Calculated properties

At the PBE+D3+SOC level, Mg2PBr in P3m1 shows a calculated bandgap energy of 1.87 eV.
According to PBE0@PBE, Al3AsSb2 in Imm2, no. 44 has a calculated bandgap energy of 2.34 eV.
According to HSE06@PBE, ZnTe in P63mc, no. 186 has a calculated bandgap energy of 2.22 eV. Experiment gives ZnTe (F-43m) a band gap of 2.26 eV.
According to DFT (LDA), ZrO2 in Pca21 has a calculated bandgap energy of 3.78 eV. Measurements on ZrO2 (phase not stated) find a band gap of 5.68 eV.
At the DFT (r2SCAN) level, Cu6GaBi in Pmm2, no. 25 shows a calculated bandgap energy of 0.00 eV.
At the hybrid DFT (HSE06) level, HfZrO4 in I-4m2 (on the lattice of HfTiO4) shows a calculated bandgap energy of 5.89 eV.
According to DFT (LDA), Ge4SSe3 in Pm, no. 6 (+1% uniaxial deformation along [100]) has a calculated bandgap energy of 0.83 eV. Experiment gives GeS0.25Se0.75 (alloy, Pnma) a band gap of 1.27 eV (nanostructure, diffuse reflectance).
According to HSE06@PBE, Hf3GeO8 in P4/mmm, no. 123 (remark: doubtful: the step to a band edge, which was taken from another method's bands, may not hold here) has a calculated bandgap energy of 1.21 eV.
At the DFT-PBE level, Bi2FeAlO6 in R3, no. 146 (+1% uniaxial deformation along [0001]) (remark: doubtful) shows a calculated bandgap energy of 1.05 eV.
According to HSE06@PBE, YLuAl2O6 in P-3m1, no. 164 ((0001) biaxial strain, ε = -3.6%) has a calculated bandgap energy of 5.92 eV.
At the HSEsol level, Li3SbNi2O6 in C2/c, no. 15 shows a calculated bandgap energy of 2.48 eV.
According to DFT-PBEsol, CsGeI3 in P4/mbm, no. 127 (at the lattice parameters of CsSnI3) has a calculated bandgap energy of 0.89 eV. Measurements on unstrained CsGeI3 (perovskite) find a band gap of 1.6 eV.